Calculated properties

HSE gives monoclinic Si3C [C2/m, no. 12] a lowest optical-branch frequency at the BZ center (negative for an imaginary mode) of 23.12 cm-1. GGA-PBEsol gives tetragonal Pd2TiZrSi4 [P4mm, no. 99] a lowest optical-branch frequency at the BZ center (negative for an imaginary mode) of 117.0 cm-1, a basal-plane ρ_e-ph at 300 K of 36.22 micro-ohm cm, a phonon contribution to the c-axis resistivity at 300 K of 65.71 micro-ohm cm, an electron-phonon coupling parameter of 0.411 and an electronic mean free path at T = 300 K of 4.460 nm. r2SCAN+D3(BJ) predicts that orthorhombic Nb2Ti2SeS [Imma, no. 74] (+2.25% shear strain between [010] and [001]) has a lowest optical-branch frequency at the BZ center (negative for an imaginary mode) of 71.01 cm-1. PET-MAD-S 1.6 (machine-learned potential) predicts that cubic IrTiTa2 [Fm-3m, no. 225] has a lowest optical-branch frequency at the BZ center (negative for an imaginary mode) of 126.0 cm-1. PET-OMat-S (machine-learned potential) predicts that tetragonal BiIn2Au2Sb [P-4m2, no. 115] (+1% biaxial strain in the (001) plane) has a lowest optical-branch frequency at the BZ center (negative for an imaginary mode) of 38.23 cm-1. GGA-PBEsol gives Zr6AlGa2N3 [C2/m] a lowest optical-branch frequency at the BZ center (negative for an imaginary mode) of 84.58 cm-1. GGA-PBEsol predicts that monoclinic Ru4CN2O [P2/m, no. 10] has a lowest optical-branch frequency at the BZ center (negative for an imaginary mode) of -334.4 cm-1. GGA-PBEsol predicts that cubic SnAuAg [F-43m, no. 216] has a lowest optical-branch frequency at the BZ center (negative for an imaginary mode) of 110.9 cm-1, an electron-phonon coupling parameter of 1.004 and an electronic mean free path at T = 300 K of 5.403 nm. GGA-PBEsol predicts that orthorhombic CuLa [Cmcm, no. 63] has a lowest optical-branch frequency at the BZ center (negative for an imaginary mode) of 80.89 cm-1, an electron-phonon coupling parameter of 0.672 and an electronic mean free path at T = 300 K of 3.018 nm. GGA-PBEsol predicts that orthorhombic GaIn4PAs4 [Imm2, no. 44] (-1.6% uniaxial strain along [010]) has a lowest optical-branch frequency at the BZ center (negative for an imaginary mode) of 41.81 cm-1. GGA-PBEsol predicts that trigonal ordered In0.25Al0.75N [P3m1, no. 156] (at 8 GPa) has a lowest optical-branch frequency at the BZ center (negative for an imaginary mode) of 91.12 cm-1, an isotropic average of the lattice thermal conductivity tensor at 300 K of 99.19 W m-1 K-1, an in-plane (⊥ c) lattice thermal conductivity at 300 K of 131.1 W m-1 K-1, a lattice thermal conductivity κ_L along c at 300 K of 35.39 W m-1 K-1 and a lattice thermal conductivity (κ_xx + κ_yy + κ_zz)/3 at 300 K with one isotope per element of 99.72 W m-1 K-1. GGA-PBEsol predicts that tetragonal GaPd5Y [P4/mmm, no. 123] has a lowest optical-branch frequency at the BZ center (negative for an imaginary mode) of 93.89 cm-1, a basal-plane ρ_e-ph at 300 K of 10.46 micro-ohm cm, a phonon contribution to the c-axis resistivity at 300 K of 11.67 micro-ohm cm, an electron-phonon coupling parameter of 0.159 and an electronic mean free path at T = 300 K of 17.21 nm. GGA-PBEsol predicts that trigonal yttrium sesquiselenide (Y2Se3) [P-3m1, no. 164] has a lowest optical-branch frequency at the BZ center (negative for an imaginary mode) of 76.35 cm-1, an average ε_∞ of 8.992 and a n_∞ (orientational average) of 2.999. In the lab, unstrained MgMoO4 (C2/m) shows a refractive index of 1.82 (powder, at 589 nm, least principal value, grain immersion in white light). r²SCAN gives wolframite-type magnesium molybdate [P2/c, no. 13] (-3.6% biaxial strain in the (001) plane) a lowest optical-branch frequency at the BZ center (negative for an imaginary mode) of 110.5 cm-1, an average ε_∞ of 4.674 and a n_∞ (orientational average) of 2.162. GGA-PBEsol gives Pb4S3Se [P4/mmm] a lowest optical-branch frequency at the BZ center (negative for an imaginary mode) of 29.97 cm-1. PET-OMat-S (machine-learned potential) predicts that CdSn3Se4 [P4/mmm] (+4.5% shear strain between [100] and [001]) has a lowest optical-branch frequency at the BZ center (negative for an imaginary mode) of -38.30 cm-1.